formula, symmetry, case, measured, theory, remark, result
wurtzite AlAs, -, at 3 GPa, "AlAs (F-43m) at ambient pressure: thermal conductivity = 91 W/(m K) (300 K, handbook value); AlAs (zincblende, F-43m) at ambient pressure: thermal conductivity = 91 W/(m K) (298 K)", DFT-PBEsol, -, "lowest zone-center optical phonon frequency (negative if imaginary) 61.70 cm^-1; direction-averaged lattice contribution to the thermal conductivity at 300 K 54.84 W/m-K; phonon thermal conductivity perpendicular to the c-axis at 300 K 53.70 W/m-K; κL,c(300 K) 57.14 W/m-K; κl,avg (300 K, no isotope scattering) 54.84 W/m-K"
monoclinic AlGa4In2AsSb6, Cm, -, -, DFT-PBEsol, -, compression modulus 51 GPa
tetragonal GaIn5Rh4Ru2, I4mm, +2% uniaxial strain along [110], -, DFT-PBEsol, -, lowest zone-center optical phonon frequency (negative if imaginary) 67.46 cm^-1
monoclinic CdAgCuGeS2Te2, C2, -, -, PET-OMat-S (machine-learned potential), -, "polycrystalline shear modulus in the Voigt-Reuss-Hill approximation 16.13 GPa; isotropic Young's modulus in the Voigt–Reuss–Hill (VRH) scheme 43.49 GPa; ν (Hill average) 0.348; longitudinal sound speed in the polycrystalline material 3.600 km/s; speed of sound (shear waves, polycrystal) 1.739 km/s; Debye temperature from elastic constants 195.7 K"
tetragonal LuLaS2, P4/mmm, -, -, MACE-MPA-0 (machine-learned potential), without LO-TO splitting, highest Γ-point phonon frequency 286 cm^-1
Cd2Hg4Se5S, Cm, -, -, r2SCAN+D4, -, volume per atom 28.4 Å³/atom
FeSi-type BeAu, -, -, volume = 12.71 Å³/atom (diffraction), DFT (LDA), -, volume per atom 12.3 Å³/atom
cubic SnZnCuRu, F-43m, -, -, optB88-vdW, -, ΔHf 0.09 eV/atom
tetragonal Ag2AuHf, I4/mmm, -, -, DFT-PBEsol, -, "ρ0λ averaged over transport directions 13.07 10⁻¹⁶ Ω m²; product of resistivity and electron mean free path in the ab plane 10.84 10⁻¹⁶ Ω m²; ρ0 × λ (∥ c) 22.21 10⁻¹⁶ Ω m²; ν (Hill average) 0.363; longitudinal sound speed in the polycrystalline material 3.856 km/s; speed of sound (shear waves, polycrystal) 1.786 km/s"
orthorhombic SnTi2O6, Ima2, -, -, DFT-PBEsol, -, lowest zone-center optical phonon frequency (negative if imaginary) -28.09 cm^-1; average ε∞ 3.256; long-wavelength index of refraction (isotropic average) 1.805
orthorhombic Cs3FrI4, Cmmm, -, -, DFT-r2SCAN, without LO-TO splitting, highest Γ-point phonon frequency 64 cm^-1
Ba2RuAlO6, Fm-3m, +4.5% shear strain between [110] and [001], -, DFT-PBEsol, not the ground state, lowest zone-center optical phonon frequency (negative if imaginary) 127.6 cm^-1